First-principles data

monoclinic Al2As2GaInSb2 (#8), +1.2% uniaxial deformation along [010]; M06-2X; calculated smallest direct gap: 3.471 eV
trigonal lead metavanadate (PbV2O6) (#162); HSE12s; calculated smallest direct gap: 1.984 eV; hole mass (harmonic mean over directions): 0.569 m_e; vs lab value: PbV2O6 (Pnma): band gap 2.6 eV
tetragonal AuInO4Ra2 (#123), +0.75% biaxial strain parallel to (110); r2SCAN meta-GGA; calculated smallest direct gap: 1.873 eV
BaO2 (Immm); optB88-vdW; calculated smallest direct gap: 1.859 eV
monoclinic HfS5SeSn2 (#8); evGW0@PBEsol; calculated smallest direct gap: 1.735 eV
InN (F-43m), -1.5% biaxial strain in the (110) plane; HSE06 hybrid DFT; calculated smallest direct gap: 0.555 eV; energy relative to the unstrained cell: 6.518 meV/atom; mean in-plane stress, positive in tension: -4.301 GPa; vs lab value: unstrained InN (zincblende, F-43m): band gap 0.61 eV (direct)
rhombohedral KPt2Se3 (#166), cell parameters taken from RbPt2Se3; AK13; calculated smallest direct gap: 1.580 eV
triclinic GeO10Si3Sr2 (#2); HSE06 hybrid DFT; calculated smallest direct gap: 6.079 eV
TiSi3C4 (P3m1); AM05; calculated smallest direct gap: 1.321 eV
Cs2CaCd2S4 (C2/m), -2.4% uniaxial strain along [100]; r2SCAN meta-GGA; calculated smallest direct gap: 2.454 eV
monoclinic BiGeSeTe2 (#5), (001)-plane biaxial strain: +1%, cell clamped out of plane; HSE06+D3(BJ); calculated smallest direct gap: 0.480 eV; energy relative to the unstrained cell: 1.751 meV/atom; mean in-plane stress, positive in tension: 0.916 GPa
rhombohedral Al2As5In3 (#160), under uniaxial strain of +4.5% in the [0001] direction, other dimensions fixed; r2SCAN meta-GGA; calculated smallest direct gap: 0.282 eV